{"compound": "tungsten arsenide (WAs2)", "space_group": "I4/mmm, #139", "method": "MS2", "atomic volume [Å^3/atom]": 17.8}
{"compound": "cobalt platinum nickel silicide (CoPt2Ni3Si6)", "space_group": "P4mm, #99", "system": "+1% biaxial strain in (001), no Poisson relaxation", "method": "PBEsol", "DOS within ~0.4 eV of E_F [states/eV per atom]": 0.304, "strain-induced change in total energy [meV per atom]": 3.060, "half-trace of the in-plane stress tensor (compression negative) [GPa]": 3.968}
{"compound": "In3Al2PSb4", "space_group": "R3m, #160", "method": "PBEsol", "D_calc [g/cm³]": 4.990, "⟨d_NN⟩ [Å]": 2.668, "cell length a [Å]": 4.409, "unit-cell parameter c [Å]": 54.34, "mean distance d_avg of the 4 nearest atoms from the P site [Å]": 2.593}
{"compound": "lutetium indium nitride (LuInN2)", "space_group": "P4/mmm, #123", "method": "MACE-MPA-0 (machine-learned potential)", "atomic volume [Å^3/atom]": 13.0}
{"compound": "Ge3Si5", "space_group": "Amm2", "system": "+3% biaxial strain in the (001) plane", "method": "PBEsol", "atomic volume [Å^3/atom]": 21.6}
{"compound": "cadmium germanide (Cd3Ge)", "space_group": "Fm-3m, #225", "method": "PBEsol", "remark": "doubtful", "DOS within ~0.2 eV of E_F [states/eV per atom]": 0.295, "⟨v_F⟩ [10⁵ m/s]": 8.557}
{"compound": "vacancy-ordered double perovskite Rb2SnCl6", "space_group": "Fm-3m", "method": "SevenNet-0 (machine-learned potential)", "speed of sound (longitudinal, polycrystalline) [km s⁻¹]": 1.755, "transverse sound velocity v_t of the polycrystalline aggregate [km s⁻¹]": 0.683, "Debye characteristic temperature from elastic data [K]": 72.75}
{"compound": "wurtzite ZnTe", "method": "GW (G₀W₀@PBE)", "computed lowest direct bandgap [eV]": 2.285, "measured": "ZnTe (P63mc): band gap = 2.3 eV (nanostructure, micro-photoluminescence of single nanowires at room temperature)"}
{"compound": "PbTiO3", "space_group": "Pm-3m", "system": "on the lattice of PbHfO3", "method": "revTPSS", "shear modulus (VRH average) [GPa]": 66.81, "VRH-averaged elastic modulus E [GPa]": 163.4, "elastic modulus C11 [GPa]": 167.3, "elastic modulus C12 [GPa]": 63.96, "elastic modulus C44 [GPa]": 79.36, "measured": "unstrained PbTiO3 (P4mm): Young's modulus = 81 GPa (298 K); unstrained PbTiO3 (cubic paraelectric, Pm-3m): C11 = 234 GPa (783 K), C44 = 62 GPa (783 K)"}
{"compound": "tin silicide (SnSi3)", "space_group": "P-4m2, #115", "system": "with the lattice vectors of GeSi3", "method": "LDA", "remark": "doubtful", "DOS within ~0.2 eV of E_F [states/eV per atom]": 0.034}
{"compound": "wurtzite MgO", "space_group": "P63mc, #186", "system": "ε_biax = +3% in the (11-20) plane", "method": "PBEsol", "relative change in the (11-20) interplanar spacing [%]": -2.704}
{"compound": "HfTaSi8C10", "space_group": "Cm", "method": "PBEsol", "DOS within ~0.4 eV of E_F [states/eV per atom]": 0.154}